Calculated properties

MgPb₄S₂Se₃ (space group R3m, no. 160) by DFT (PBEsol) → volume 32.7 Å³ per atom
Zr4ZnCdS (space group P-1) by MACE-MPA-0 (machine-learned potential) → volume 20.8 Å³ per atom
AuSbO2 (space group P63/mmc) by optPBE-vdW → volume 17.9 Å³ per atom
Sc₄Hf₂TlIn (space group P4/mmm, no. 123), +1.5% biaxial strain in the (001) plane by DFT (PBEsol) → volume 22.3 Å³ per atom
BeHg₃Te₃S (space group R3m, no. 160) by PET-OMAD-S (machine-learned potential) → volume 28.5 Å³ per atom
Nb₆C (space group P-31m, no. 162) by DFT (PBEsol) → volume 16.4 Å³ per atom
C4H10N4O2 (space group P-1), at 4 GPa by rVV10 (remark: doubtful: the cell isn't fully relaxed) → volume 7.1 Å³ per atom; vs experimental value: C4H10N4O2 (P-1) at ambient pressure: volume = 8.77 Å³/atom (295 K, diffraction)
CaLaInSn (space group Amm2) by SG4 → volume 30.6 Å³ per atom
Pb₂HfTiO₆ (space group Fm-3m, no. 225) by DFT (PBEsol) → volume 13.0 Å³ per atom
Fe5CoNi2 (space group I4/mmm), +1% biaxial strain in the (001) plane by DFT (PBEsol) → volume 11.0 Å³ per atom
CuAgN₂C₂O₂ (space group P-1, no. 2), P-1 order with 0% unlike pairs by rev-vdW-DF2 → volume 12.0 Å³ per atom
Ni12AlP3 (space group P4/mmm) by DFT (r2SCAN) → volume 10.5 Å³ per atom
HfAlGe (space group Cmcm), +0.75% biaxial strain in the (001) plane by SOGGA → volume 17.4 Å³ per atom
chalcopyrite AgGaS2 (space group I-42d) by SCAN → volume 21.3 Å³ per atom; vs experimental value: volume = 21.15 Å³/atom (diffraction)
CoRh₂S₄ (space group Fd-3m, no. 227) by DFT (PBEsol) → volume 15.4 Å³ per atom
Sn3Zr2SSe9 (space group P3m1), +3% uniaxial strain along [11-20] by HSE06+D3 → volume 26.4 Å³ per atom
CuNiAgIn (space group Pmm2, no. 25) by DFT (PBEsol) → volume 14.5 Å³ per atom
TiCuNi₃Al (space group Amm2, no. 38) by MACE-MPA-0 (machine-learned potential) → volume 12.2 Å³ per atom
C₄H₁₆B₅NO₁₁ (space group P1, no. 1), -1.5% biaxial strain in the (001) plane by HSE06+D3 → volume 9.0 Å³ per atom; vs experimental value: unstrained C4H16B5NO11 (P1): volume = 9.50 Å³/atom (120 K, diffraction)
YTaPb (space group P4/nmm) by PET-MAD-S 1.6 (machine-learned potential) → volume 24.4 Å³ per atom
LuWO₄ (space group C2/c, no. 15) by DFT (r2SCAN) → volume 11.8 Å³ per atom
TiWNi2Al4 (space group Pmm2) by rev-vdW-DF2 → volume 14.0 Å³ per atom
Li2BaSiSe4 (space group I-42m) by DFT (PBEsol) → volume 24.6 Å³ per atom
PbSiCl₆ (space group Fm-3m, no. 225) by DFT (LDA) → volume 31.3 Å³ per atom